Computed values

Q: What does PBEsol give for ordered Al0.5Ga1.5O3 (#8) (+1.5% biaxial strain parallel to (001))?
A: The energy relative to the unstrained cell is 4.506 meV/atom and the mean in-plane stress, positive in tension is 5.010 GPa.

Q: What does LDA give for chalcopyrite magnesium silicon nitride?
A: The volume is 10 Å³ per atom.

Q: What does GW (G0W0 from PBE) give for Cs2SnBr4Cl2 (#139)?
A: The calculated smallest direct gap is 3.600 eV.

Task: estimate the LDA result for Ca2CdSnF8 (P4mm).
Answer: mean electron effective mass 0.78 electron masses

Q: What does PBEsol give for MgZn5O6 (#156) (uniaxial ε_[1-100] = +2%, ε⊥ = 0)?
A: The energy relative to the unstrained cell is 2.226 meV/atom.

Task: estimate the PBEsol result for Mg6AuAg (I4/mmm).
Answer: density 4.891 g/cm³ and mean distance to the nearest neighbour 2.993 Å

Task: estimate the PBE result for YAgO2 (P63/mmc).
Answer: volume 17 Å³ per atom

Q: What does PBE give for NaCrSe2 (C2/m) (at 1 GPa) (remark: not the ground state)?
A: The volume is 21 Å³ per atom.
When NaCrSe2 (R-3m) at ambient pressure is measured, the volume is 20.50 Å³/atom (300 K, diffraction).

Task: estimate the PBEsol result for ordered Ga0.25Al0.75N (#12) (+1% biaxial strain parallel to (001)).
Answer: mean electron effective mass 0.28 electron masses

Task: estimate the PBEsol result for an ultrathin sheet of CoNiO4 (+2% uniaxial strain along the shortest lattice vector, other dimensions fixed).
Answer: density of states within about 0.2 eV of the Fermi level 0.439 states/eV per atom, spin polarisation near the Fermi level -90.87 %, largest spin moment on one atom 0.729 μB, energy relative to the unstrained cell 4.243 meV/atom and uniaxial stress, positive in tension 2.958 N/m

Task: estimate the PBEsol result for CoPtPdNi (#6) ((001) biaxial strain, ε∥ = +1%, ε⊥ = 0).
Answer: mean distance to the nearest neighbour 2.598 Å, shortest distance from Ni to its first shell of neighbours 2.589 Å and longest distance from Ni to its first shell of neighbours 2.785 Å

Task: estimate the PET-OMat-S+D3(BJ) (machine-learned potential) result for In3PAs2 (P63mc).
Answer: elastic constant C44 22.26 GPa, Poisson's ratio (Hill average) 0.296, Vickers hardness (empirical estimate) 3.955 GPa, longitudinal speed of sound in a polycrystal 4.139 km/s, transverse speed of sound in a polycrystal 2.228 km/s and elastic Debye temperature 245.2 K

Task: estimate the PBEsol result for LuIn3 (Pm-3m) (on the lattice of LaIn3).
Answer: longitudinal speed of sound in a polycrystal 2.502 km/s, transverse speed of sound in a polycrystal 1.306 km/s and elastic Debye temperature 146.6 K
As measured, unstrained LuIn3 (AuCu3 type, Pm-3m) has a Debye temperature of 151 K (single crystal, Bloch-Grüneisen fit to resistivity).

Q: What does PBEsol give for an ultrathin sheet of WTaTe4?
A: The density of states within about 0.2 eV of the Fermi level is 0.298 states/eV per atom.

Task: estimate the PET-OMAD-S+D3(BJ) (machine-learned potential) result for Zn2PCl (#156) (+1.5% biaxial strain parallel to (0001)).
Answer: energy relative to the unstrained cell 4.404 meV/atom and mean in-plane stress, positive in tension 2.193 GPa

Q: What does WC give for L10 iron palladium (ferromagnetic configuration)?
A: The density of states within about 0.4 eV of the Fermi level is 0.731 states/eV per atom, the spin polarisation near the Fermi level is -57.34 % and the largest spin moment on one atom is 2.920 μB.
When FePd (P4/mmm) is measured, the ordered moment is 3.01 μB (for Fe, extrapolated from room temperature to 0 K, by neutron diffraction).

Q: What does SevenNet-l3i5 (machine-learned potential) give for H2CdGeO4 (#6) (-1% biaxial strain parallel to (001))?
A: The energy relative to the unstrained cell is 1.235 meV/atom and the mean in-plane stress, positive in tension is -2.135 GPa.

Task: estimate the Stillinger-Weber (force field) result for ordered ZnS0.25Se0.5Te0.25 (#6).
Answer: bulk modulus 80 GPa

Task: estimate the PBE result for YAl3N4 (Cmmm) (+3% biaxial strain in the (001) plane, other dimensions held).
Answer: calculated band gap 1.8 eV

Q: What does MACE-MPA-0 (machine-learned potential) give for Li5BiO (#216)?
A: The formation energy is -0.9 eV per atom.

Task: estimate the PBE result for Ta3Nb4N7 (#139) ((001) biaxial strain, ε∥ = -3%, ε⊥ = 0).
Answer: mean distance to the nearest neighbour 2.145 Å, shortest distance from Nb to its first shell of neighbours 2.150 Å and longest distance from Nb to its first shell of neighbours 2.349 Å

Q: What does r2SCAN give for ordered W0.5Mo0.5S2 (#164)?
A: The calculated smallest direct gap is 1.566 eV.
Measurements on W0.5Mo0.5S2 (alloy, P63/mmc) find a smallest direct gap of 1.92 eV (80 K, reflectance).

Task: estimate the LDA result for strontium titanate (#221) (using the SrZrO3 cell parameters).
Answer: calculated smallest direct gap 1.934 eV
Experiment gives unstrained SrTiO3 (cubic perovskite, Pm-3m) a smallest direct gap of 3.75 eV.

Task: estimate the PET-MAD-S 1.6 (machine-learned potential) result for Ga5InP6 (P3m1) (remark: without LO-TO splitting).
Answer: highest zone-center phonon frequency 390 cm⁻¹

Task: estimate the WC result for Cd2ZnS2Se (#119) (-1% biaxial strain parallel to (001)).
Answer: calculated smallest direct gap 0.891 eV

Q: What does LDA give for Nb5N6 (#193)?
A: The formation energy is -1.5 eV per atom.

Task: estimate the MEAM (force field) result for Fe2CoNi (P4/mmm) (+1% biaxial strain in the (001) plane, other dimensions held).
Answer: energy relative to the unstrained cell 2.902 meV/atom and mean in-plane stress, positive in tension 3.956 GPa

Q: What does LDA give for CsIn4Se3 (#123)?
A: The volume is 32 Å³ per atom.

Task: estimate the PET-OMAD-S (machine-learned potential) result for ordered Mg0.25Cd0.25Zn0.5S (#156).
Answer: bulk modulus 65 GPa

Q: What does r²SCAN+rVV10 give for Sr2NiMoO6 (I4/m) (+1% uniaxial strain along [100])?
A: The net magnetic moment is 0.2 μB per atom.

Task: estimate the rSCAN result for KH2PO3S (#8).
Answer: mean electron effective mass 0.45 electron masses

Q: What does PBEsol give for BaPtSb (P-6m2)?
A: The density of states within about 0.2 eV of the Fermi level is 0.677 states/eV per atom.